{"compound": "Ti2CCd", "space_group": "P63/mmc", "method": "r²SCAN", "volume [Å³ per atom]": 15}
{"compound": "La2Br3I3", "space_group": "P-6", "method": "GGA-PBE", "volume [Å³ per atom]": 36}
{"compound": "Ga", "space_group": "Cmce", "expt.": "volume 19.59 Å³/atom (diffraction)", "method": "LDA", "volume [Å³ per atom]": 19}
{"compound": "tetragonal ordered Zr0.2Hf0.8N", "space_group": "I4/m, #87", "method": "optB88-vdW", "volume [Å³ per atom]": 12}
{"compound": "tetragonal ordered Ba0.5Sr0.5HfO3", "space_group": "P4/mmm, #123", "method": "GGA-PBE", "volume [Å³ per atom]": 14}
{"compound": "cubic NiSiTi", "space_group": "F-43m, #216", "system": "ε_biax = -1.2% in the (110) plane", "expt.": "unstrained NiSiTi (Pnma): volume 13.19 Å³/atom (diffraction)", "method": "PET-MAD-S 1.6 (machine-learned potential)", "volume [Å³ per atom]": 14}
{"compound": "cubic Hg3Zr", "space_group": "Pm-3m, #221", "expt.": "volume 20.79 Å³/atom (diffraction)", "method": "GGA-PBEsol", "volume [Å³ per atom]": 21}
{"compound": "tetragonal CuN2RbTi", "space_group": "P-4m2, #115", "method": "r²SCAN", "volume [Å³ per atom]": 17}
{"compound": "tetragonal ordered Ba0.5Sr0.5ZrO3", "space_group": "P4/mmm, #123", "method": "MACE-MPA-0+D3(BJ) (machine-learned potential)", "volume [Å³ per atom]": 15}
{"compound": "monoclinic ordered Cd0.5Zn0.5O", "space_group": "Cm, #8", "system": "input geometry with Cm symmetry, configuration 2", "method": "GGA-PBEsol", "volume [Å³ per atom]": 14}
{"compound": "rhombohedral F6PtZn", "space_group": "R-3, #148", "expt.": "volume 12.37 Å³/atom (diffraction)", "method": "PET-OMat-S (machine-learned potential)", "volume [Å³ per atom]": 13}
{"compound": "trigonal C2Ge2NbSi3", "space_group": "P3m1, #156", "method": "GGA-PBEsol", "volume [Å³ per atom]": 14}
{"compound": "rhombohedral ordered SnS1.25Se0.75", "space_group": "R3m, #160", "method": "PET-OMAD-S (machine-learned potential)", "volume [Å³ per atom]": 24}
{"compound": "tetragonal ordered MgHf0.5Zr0.5O3", "space_group": "I4/m, #87", "method": "GGA-PBEsol", "volume [Å³ per atom]": 12}
{"compound": "rhombohedral ordered Ba0.5Sr0.5TiO3", "space_group": "R3m, #160", "method": "rigid-ion Morse (force field)", "remark": "doubtful", "volume [Å³ per atom]": 12}
{"compound": "monoclinic ordered Si0.5Ge0.5", "space_group": "Pm, #6", "method": "GFN1-xTB (tight binding)", "volume [Å³ per atom]": 23}
{"compound": "orthorhombic AlAs2B", "space_group": "Pmn21, #31", "method": "PBE+D3(BJ)", "volume [Å³ per atom]": 18}
{"compound": "cubic ordered Si0.125Ge0.875", "space_group": "P-43m, #215", "method": "GFN1-xTB (tight binding)", "volume [Å³ per atom]": 24}
{"compound": "BaSrPt10", "space_group": "P6/mmm", "system": "-2% biaxial strain in the (0001) plane", "method": "PET-MAD-S 1.6 (machine-learned potential)", "volume [Å³ per atom]": 18}
{"compound": "orthorhombic O6Si2Ti", "space_group": "C222, #21", "method": "r²SCAN", "volume [Å³ per atom]": 16}
{"compound": "CrTaC2", "space_group": "R-3m", "system": "spins alternating (11-20) planes", "method": "GGA-PBEsol", "volume [Å³ per atom]": 10}
{"compound": "monoclinic ordered W0.6Mo0.4Si2", "space_group": "C2/m, #12", "system": "under uniaxial strain of -1% in the [001] direction", "method": "PET-OMAD-S (machine-learned potential)", "volume [Å³ per atom]": 13}
{"compound": "monoclinic GeN2OSi", "space_group": "Cc, #9", "method": "GGA-PBE", "volume [Å³ per atom]": 13}
{"compound": "orthorhombic tridymite (O2Si)", "space_group": "C2221, #20", "system": "ε_biax = +1% in the (001) plane", "expt.": "unstrained O2Si (C2221): volume 15.08 Å³/atom (diffraction)", "method": "MACE-MPA-0 (machine-learned potential)", "volume [Å³ per atom]": 16}